{"compound": "GaAlN2", "space_group": "P3m1", "system": "-1% biaxial strain in the (0001) plane", "method": "SevenNet-0 (machine-learned potential)", "mean atomic volume [Å³ per atom]": 11.0}
{"compound": "Hf2BiKO6", "space_group": "C2/m, No. 12", "method": "MACE-MPA-0 (machine-learned potential)", "mean atomic volume [Å³ per atom]": 18.6}
{"compound": "AlNaSi", "space_group": "P4/nmm, No. 129", "system": "under uniaxial strain of -0.75% in the [001] direction", "method": "PET-MAD-S 1.6 (machine-learned potential)", "mean atomic volume [Å³ per atom]": 20.5, "experiment": "unstrained AlNaSi (P4/nmm): volume 21.03 Å³/atom (diffraction)"}
{"compound": "AlGaIn2As4", "space_group": "R3m, No. 160", "method": "PBEsol+D3", "mean atomic volume [Å³ per atom]": 25.3}
{"compound": "Ge3STe2", "space_group": "I4/mmm", "method": "PET-OMAD-S (machine-learned potential)", "mean atomic volume [Å³ per atom]": 23.6}
{"compound": "Zn3Mg2O5", "space_group": "R-3m, No. 166", "system": "under 3 GPa", "method": "DFT-PBE", "mean atomic volume [Å³ per atom]": 9.8}
{"compound": "WHfO5", "space_group": "Pm, No. 6", "system": "biaxially strained by +1.5% in the (100) plane", "method": "SevenNet-0 (machine-learned potential)", "mean atomic volume [Å³ per atom]": 14.6}
{"compound": "eta-Sn4Au", "space_group": "Ccce, No. 68", "method": "DFT-PBE", "mean atomic volume [Å³ per atom]": 26.1, "experiment": "Sn4Au (Aea2): volume 24.84 Å³/atom (diffraction)"}
{"compound": "face-centered cubic aluminum", "system": "under 16 GPa", "method": "revTPSS", "mean atomic volume [Å³ per atom]": 14.0, "experiment": "Al (Fm-3m) at ambient pressure: volume 16.60 Å³/atom (diffraction)"}
{"compound": "SnSi5", "space_group": "P21/m", "system": "+1% biaxial strain in the (001) plane", "method": "DFT-r2SCAN", "mean atomic volume [Å³ per atom]": 22.6}
{"compound": "indium antimonide (InSb)", "space_group": "Pmmn, No. 59", "system": "under uniaxial strain of -2% in the [010] direction", "method": "DFT-PBE", "mean atomic volume [Å³ per atom]": 28.1, "experiment": "unstrained InSb (F-43m): volume 33.98 Å³/atom (diffraction)"}
{"compound": "Bi2Sn2Ni3", "space_group": "Cm, No. 8", "system": "biaxially strained by -1% in the (010) plane", "method": "DFT-PBEsol", "mean atomic volume [Å³ per atom]": 18.7}